Simulation summary

| crystal | symmetry | case | functional | volume [Å³/atom] | lab value |
|---|---|---|---|---|---|
| ordered PtGe0.25Si0.75 | Pm | uniaxially strained by +1% along [010] | DFT-PBEsol | 15.3 | - |
| Ti2AlC MAX phase | - | at 12 GPa | DFT (LDA) | 12.5 | - |
| β-Si3N4 | P63/m | uniaxially strained by -1.5% along [0001] | GFN1-xTB (tight binding) | 11.2 | unstrained Si3N4 (P63/m): volume = 10.39 Å³/atom (200 K, diffraction) |
| Sn2GePb | P3m1 | - | SCAN | 33.2 | - |
| Sr2HfTiO6 | Fm-3m | - | DFT-PBEsol | 12.7 | - |
| ZB GaAs | - | uniaxially strained by +1% along [111] | DFT-PBEsol | 22.8 | unstrained GaAs (F-43m): volume = 22.59 Å³/atom (diffraction) |
| β-Zn2V2O7 | C2/m | uniaxially strained by -2.4% along [100] | DFT (r2SCAN) | 12.0 | unstrained Zn2V2O7 (C2/m): volume = 12.71 Å³/atom (diffraction) |
| Ba3Ti2SnO9 | Cmmm | - | DFT-PBE | 13.6 | - |